Computed values

DFT (PBE) run on RbLaZr2O6 in Amm2, +0.8% biaxial strain in the (001) plane finished: strain energy = 1.561 meV/atom, average in-plane stress (tensile positive) = 2.320 GPa
DFT (r2SCAN) run on Zn2SnGeO6 in R3, #146, (0001) biaxial strain, ε = +1% finished: volume = 10.5 Å³ per atom
AM05 run on C15 Mg2La in Fd-3m finished: density of states within about 0.2 eV of the Fermi energy = 0.940 states/eV per atom
PET-OMAD-S (machine-learned potential) run on B2 YAu finished: G_VRH = 34.43 GPa, Hill Young's modulus EH = 91.50 GPa, stiffness matrix element C11 = 129.0 GPa, stiffness matrix element C12 = 69.13 GPa, stiffness matrix element C44 = 37.79 GPa, Poisson's ratio (Voigt–Reuss–Hill average) = 0.329
PBE+D3(BJ) run on Li2AuP in Cmcm, #63 finished: enthalpy of formation = -0.62 eV per atom
DFT (r2SCAN) run on Ag6AsPS6 in R3, #146, [0001] axis strained uniaxially by +2.4% finished: conduction-band effective mass = 0.48 m_0
vdW-DF run on Ge2SSe in Pmn21, #31 finished: volume = 26.9 Å³ per atom
DFT (PBEsol) run on CuCrS2 in R-3m, -3% uniaxial strain along [0001] finished: average lateral strain = 1.572 %
DFT-LDA run on ScInAl2N4 in I-4 (remark: doubtful) finished: hole effective mass mh* harmonically averaged over directions = 1.505 m_0
EAM (force field) run on Cu in Fm-3m finished: volume = 11.8 Å³ per atom [experiment: volume 11.81 Å³/atom (diffraction)]
DFT (PBE) run on Ho9VRe3Pb in P63/mmc, #194 finished: volume = 24.9 Å³ per atom
DFT (PBE) run on InAl5 in C2/m, #12, +4.5% axial strain along [001] at fixed cross-section finished: density of states within about 0.2 eV of the Fermi energy = 0.447 states/eV per atom, strain energy = 9.769 meV/atom, uniaxial stress σ (positive in tension) = 3.346 GPa